compound & space group & case & observed & theory & theoretical bandgap energy [eV] \\
\hline
P$_2$S$_3$ & #12 & - & - & PBEsol+D3(BJ) & 0.00 \\
Y2TaNbO8 & P-1 & - & - & DFT-PBE & 2.28 \\
ScPO4 & I-4 & (100) surface, 14.3 Å film & bulk ScPO4 (I41/amd): optical gap 7.5 eV (powder, exciton peak in VUV luminescence excitation spectrum) & DFT-PBE & 2.74 \\
PdSe2 & Pa-3 & - & PdSe2 (distorted pyrite-type orthorhombic, Pbca): band gap 0.4 eV & optB88-vdW & 0.00 \\